| crystal | symmetry | system | lab value | method | remark | result |
|---|---|---|---|---|---|---|
| ordered Cd0.8Hg0.2S0.8Te0.2 | No. 8 | ε_biax = -0.8% in the (001) plane | - | Stillinger-Weber (force field) | - | volume 26 Å³/atom |
| SbGa3P4 | No. 156 | - | - | PET-MAD-S 1.6 (machine-learned potential) | - | formation energy -0.2 eV/atom |
| Co2NiCu2 | R-3m | - | - | SevenNet-0 (machine-learned potential) | - | shear modulus (Hill average) 47.20 GPa; Young's modulus (Hill average) 131.6 GPa; elastic constant C11 314.3 GPa; elastic constant C12 190.0 GPa; elastic constant C13 139.2 GPa; elastic constant C33 305.0 GPa |
| Li2YbGdF8 | No. 82 | - | - | DFT-r2SCAN | 4f moments left out | net magnetic moment 0.6 μB/atom |
| Zr2Zn3Al3 | No. 47 | ε_biax = -0.75% in the (100) plane | - | DFT-PBEsol | - | theoretical band gap 0.0 eV |
| ordered Hf0.5Ti0.5MoO5 | No. 2 | uniaxially strained by +0.8% along [001] | - | DFT-PBEsol | - | mean electron effective mass 1.02 m_e |
| LaNd2SnO | P4/mmm | -1% biaxial strain in the (001) plane | - | DFT-HSE06 | - | volume 24 Å³/atom |
| BaTiS3 | P3m1 | - | BaTiS3 (hexagonal, P63cm): band gap = 0.3 eV (approximate value) | DFT-PBEsol | - | theoretical band gap 0.8 eV |
| K3Ag3As2 | R-3m | - | - | DFT-PBEsol | - | formation energy -0.3 eV/atom |
| Hf4Zn2Cd5 | P2/m | - | - | DFT-PBEsol | without LO-TO splitting | highest zone-center phonon frequency 206 cm-1 |
| ZnRuPd6 | No. 123 | - | - | PBEsol+DMFT | - | largest lasting moment of a d shell in the paramagnet 1.188 μB; largest instantaneous moment of a d shell 1.908 μB; mass enhancement of the quasiparticles 1.716 |
| NaLaNiCuAs2 | No. 187 | ε_biax = -0.8% in the (0001) plane | - | r2SCAN+SOC | - | density of states within about 0.4 eV of the Fermi level 0.478 states/eV per atom |
| ordered Rb0.5K0.5LiCdTe2 | No. 21 | - | - | DFT-PBEsol | without LO-TO splitting | highest zone-center phonon frequency 301 cm-1 |
| UAsS | No. 139 | - | - | SevenNet-l3i5 (machine-learned potential) | without LO-TO splitting | highest zone-center phonon frequency 264 cm-1 |
| ordered BaCoSi0.25Ge0.75 | No. 107 | ε_biax = -1% in the (001) plane | - | N12 | - | volume 25 Å³/atom |
| tetragonal YOF | No. 129 | in the PuOF lattice | unstrained YOF (R-3m): band gap = 7.2 eV (powder) | DFT-HSE06 | - | theoretical band gap 6.3 eV |
| S2As2O9 | No. 14 | external pressure of 0.5 GPa | - | rVV10 | without LO-TO splitting | highest zone-center phonon frequency 1205 cm-1 |
| C4H4GaI3N2 | No. 2 | - | - | r2SCAN+D3(BJ) | - | longest distance from H to its first shell of neighbours 1.083 Å |
| CaLaSe2 | P4/mmm | +1.5% biaxial strain in the (001) plane, other dimensions held | - | DFT-r2SCAN | - | mean distance to the nearest neighbour 3.022 Å; shortest distance from Ca to its first shell of neighbours 3.022 Å; longest distance from Ca to its first shell of neighbours 3.061 Å |
| IrCu4Ag | P3m1 | - | - | MACE-MPA-0 (machine-learned potential) | - | elastic constant C44 37.35 GPa; Poisson's ratio (Hill average) 0.346; longitudinal speed of sound in a polycrystal 4.307 km/s; transverse speed of sound in a polycrystal 2.091 km/s; elastic Debye temperature 293.0 K |
| Co2NiCuAl4 | Pmm2 | - | - | DFT-r2SCAN | - | volume 12 Å³/atom |
| Lu3Ru2Al | No. 123 | -3.6% biaxial strain parallel to (001), zero out-of-plane strain | - | DFT-PBEsol | - | density of states within about 0.2 eV of the Fermi level 0.509 states/eV per atom; energy relative to the unstrained cell 46.33 meV/atom; mean in-plane stress, positive in tension -11.25 GPa |
| CuGe4Se3Te2 | I4mm | at 2 GPa | - | DFT-PBEsol | - | density of states within about 0.2 eV of the Fermi level 0.370 states/eV per atom |
| Fe2Pt2Ni3 | No. 65 | - | - | DFT-PBEsol | - | formation energy 0.0 eV/atom |
| pyrite-type RuO2 | - | - | - | LAK | - | density of states within about 0.4 eV of the Fermi level 0.511 states/eV per atom |
| Ni4AuSn | C2/m | - | - | SevenNet-0 (machine-learned potential) | - | shear modulus (Hill average) 32.17 GPa; Young's modulus (Hill average) 90.33 GPa; Poisson's ratio (Hill average) 0.404; longitudinal speed of sound in a polycrystal 4.227 km/s; transverse speed of sound in a polycrystal 1.698 km/s; elastic Debye temperature 239.6 K |
| AlAsSiS | No. 156 | - | - | PET-OMAD-S+D3(BJ) (machine-learned potential) | doubtful: it relaxed to a cell whose proportions differ from the given one's by over 8% | bulk modulus 41 GPa |
| YPd5Al4 | No. 123 | - | - | DFT-HSE06 | - | theoretical band gap 0.0 eV |
| CsYO2 | No. 194 | external pressure of 10 GPa | - | DFT-HSE06 | - | theoretical band gap 4.2 eV |
| W2CoNiAl4 | P4mm | - | - | DFT-r2SCAN | - | volume 13 Å³/atom |
| chalcopyrite CuBSe2 | I-42d | - | - | SCAN | - | volume 17 Å³/atom |
| RuMn2Al3 | P4/mmm | - | - | WC | doubtful: it includes the strain energy of another functional's geometry | formation energy -0.4 eV/atom |